Simulation summary

At the hybrid DFT (HSE06) level, Cu4Ge2TeSSe4 [Cm] ((1+1) SL) shows a median energy of optical transitions of 3.525 eV.
According to DFT (r2SCAN), SnGeS4 [P2221] ((2+2) SL) has a crystallographic density D_x of 3.357 g/cm³, a nearest-neighbor distance averaged over all atoms of 2.285 Å, a lattice parameter a of 5.769 Å, a unit-cell parameter b of 9.568 Å, a unit-cell edge length c of 5.728 Å and a mean nearest-neighbour (NN) distance of germanium for a coordination number of 4 of 2.229 Å.
At the PET-OMat-S (machine-learned potential) level, LaAu4Ag [F-43m] shows a V/N of 20.8 Å³/atom.
According to N12, Hf2MnNi2 [Immm] (remark: doubtful: it relaxed to a cell whose proportions differ from the given one's by over 8%) has a V/N of 14.9 Å³/atom.
At the hybrid DFT (HSE06) level, LaCePt8 [P4/mmm] (1 + 1 superlattice) shows an electronic density of states near the Fermi level (within about 0.4 eV) of 0.746 states/eV per atom.
At the DFT-PBEsol level, Ti5V [P-62m] shows a ΔE_f of 0.08 eV per atom.
At the EV93 level, a 2D slab of SnHgSe2 (2L, θ = 180°, Se atop Sn) (remark: doubtful) shows an E_vac − E_CBM of 3.63 eV.
Experimentally, GaN (P63mc) has an electron mass of 0.2 m_e (wurtzite, 300 K). According to DFT (LDA), gallium(III) nitride has a CBM effective mass of 0.17 m0.
At the MACE-MPA-0 (machine-learned potential) level, MnCo6Pt [Pmm2] shows a Voigt–Reuss–Hill shear modulus of 82.09 GPa, a Young's modulus E in the Hill approximation of 212.4 GPa, an ω_max(Γ) of the simulation cell of 240.4 cm-1, a Poisson's ratio (Voigt–Reuss–Hill average) of 0.294, a polycrystalline P-wave velocity of 5.164 km/s and a polycrystalline transverse sound velocity of 2.790 km/s.
According to PET-OMat-S (machine-learned potential), Co2Al2SiGe [P4mm] ((1+1) SL) has a Voigt–Reuss–Hill shear modulus of 68.82 GPa, a Young's modulus E in the Hill approximation of 176.6 GPa, an ω_max(Γ) of the simulation cell of 402.0 cm-1, a Poisson's ratio (Voigt–Reuss–Hill average) of 0.283, a polycrystalline P-wave velocity of 6.456 km/s and a polycrystalline transverse sound velocity of 3.553 km/s.
Measurements on V3Pd (Pm-3n) find a volume of 14.07 Å³/atom (diffraction). At the PET-OMAD-S (machine-learned potential) level, A15 V3Pd shows a V/N of 13.4 Å³/atom.
According to SevenNet-l3i5 (machine-learned potential), HfIr [P4/mmm] has a V/N of 17.6 Å³/atom.
According to DFT (r2SCAN), YLuCr2O8 [Pmma] ((2+2) SL) has a crystallographic density D_x of 5.277 g/cm³, a nearest-neighbor distance averaged over all atoms of 1.801 Å, a lattice parameter a of 7.080 Å, a unit-cell parameter b of 7.078 Å, a unit-cell edge length c of 6.227 Å and a mean nearest-neighbour (NN) distance of yttrium for a coordination number of 8 of 2.353 Å.
At the DFT (r2SCAN) level, Ga4Se3STe2 [Cm] shows a CBM effective mass of 0.38 m0.
At the hybrid DFT (HSE06) level, Mn3Co [Pmmn] shows an electronic density of states near the Fermi level (within about 0.4 eV) of 0.723 states/eV per atom.
According to EAM (force field), CoNiPt2 [Pmmm] ((1+1) SL) has a bulk modulus K of 224 GPa.
According to DFT-PBEsol, ZrIn3 [I4/mmm] has a ΔE_f of -0.31 eV per atom.
At the optB86b-vdW level, Hf2NiCu3Ga2 [P3m1] shows an electronic density of states near the Fermi level (within about 0.4 eV) of 0.459 states/eV per atom.
At the DFT (r2SCAN) level, TaTiSi4 [P2/c] ((2+2) SL) shows a crystallographic density D_x of 6.654 g/cm³, a nearest-neighbor distance averaged over all atoms of 2.533 Å, a lattice parameter a of 4.785 Å, a unit-cell parameter b of 8.292 Å, a unit-cell edge length c of 4.917 Å and a conventional unit cell angle β of 119.2 degrees.
At the DFT (r2SCAN) level, Ti4Ni3Pt3 [C2/m] (2 + 2 superlattice) shows a crystallographic density D_x of 11.13 g/cm³, a nearest-neighbor distance averaged over all atoms of 2.510 Å, a lattice parameter a of 4.614 Å, a unit-cell parameter b of 13.97 Å, a unit-cell edge length c of 8.849 Å and a conventional unit cell angle β of 94.21 degrees.
At the HSE06+D3(BJ) level, NbVSe4 [R3m] ((1+1) SL) shows a net magnetic moment μ of 0.26 μB per atom.
According to DFT-PBEsol, BaPdAgBi2 [P4/nmm] has a ΔE_f of -0.57 eV per atom.
At the r2SCAN+D3(BJ) level, 3R-niobium diselenide [R3m] shows a stiffness matrix element C33 of 49.15 GPa, a stiffness matrix element C44 of 11.68 GPa and a Poisson's ratio (Voigt–Reuss–Hill average) of 0.256.
According to DFT-PBEsol, MoRh2Ga [I4/mmm] has a lattice parameter a of 3.859 Å, a unit-cell edge length c of 7.511 Å, a crystallographic density D_x of 11.03 g/cm³, a nearest-neighbor distance averaged over all atoms of 2.692 Å and a mean nearest-neighbour (NN) distance of rhodium for a coordination number of 12 of 2.705 Å.